W3SeS5 (space group Cc, monoclinic)
functional: r²SCAN+rVV10
bulk modulus K: 58 GPa

Ni3Cu (space group R-3m, rhombohedral)
functional: r²SCAN
remark: the magnetic order is undecided
maximum on-site magnetic moment: 0.82 μB
spontaneous magnetization: 0.57 T
absolute value of the spin polarization at E_F: 69 %
magnetic energy difference ΔE = E_other − E_FM (lowest-energy other order): 0.0 meV per magnetic atom

Hf2Pt2SnGe (space group P-4m2, tetragonal)
functional: r²SCAN+rVV10
formation energy from the elements: -1.05 eV atom⁻¹

HfS3 (space group P21/m)
functional: DD-RSH-CAM with spin-orbit coupling
theoretical excess of the smallest direct bandgap over the fundamental bandgap at the DD-RSH-CAM level: 0.04 eV

NaLiRh5CuAu4In20 (space group Cm), (100) surface
functional: r²SCAN
adsorption energy of intact CO2 (r²SCAN): -1.04 eV

LiZnBeAlS4 (space group Pc)
functional: DD-r²SCANH with spin-orbit coupling
theoretical energy band gap: 5.49 eV

YNi3B2 (space group P6/mmm, hexagonal)
functional: r²SCAN
magnetization M: 0.00 μB per atom

Sc2Hf2N3F2 (space group R-3m), (0001) surface
functional: the study of adsorption in HSE06 (starting from r²SCAN's structures)
HSE06 adsorption energy of H: 0.58 eV

LiTaWO6 (space group R3, rhombohedral)
functional: DD-r²SCANH with spin-orbit coupling
theoretical energy band gap: 4.86 eV

Mo6CdB6 (space group I-4m2, tetragonal), (001) slab
functional: the study of adsorption in HSE06+D4 (starting from r²SCAN's structures)
O adsorption energy (HSE06+D4): 1.14 eV

K2Pt2In (space group P-3m1, trigonal)
functional: r²SCAN+rVV10
G-modulus: 14 GPa
modulus of elasticity: 35 GPa

β-sodium gallate
functional: r²SCAN
mean atomic volume: 13.1 Å^3/atom
expt.: volume = 13.12 Å³/atom (diffraction)

WBSe3 (space group P-3m1, trigonal)
functional: the study of doping limits (r²SCAN+rVV10, against HSE06's band edges)
E_C − E_F at the n-type doping limit: -0.85 eV
lowest Fermi level attainable by p-type doping, referenced to the VBM: -2.92 eV

rhenium sulfide selenide (space group F-43m, cubic)
functional: r²SCAN+rVV10
mean atomic volume: 18.7 Å^3/atom

LiCuMgGeS4 (space group I-4, tetragonal)
functional: HSE06+D3
formation energy from the elements: -0.96 eV atom⁻¹

Lu2ZnGa2O7 (space group P63mc, hexagonal)
functional: TASK
theoretical energy difference ΔE_g between the smallest direct and fundamental band gaps in TASK: 0.00 eV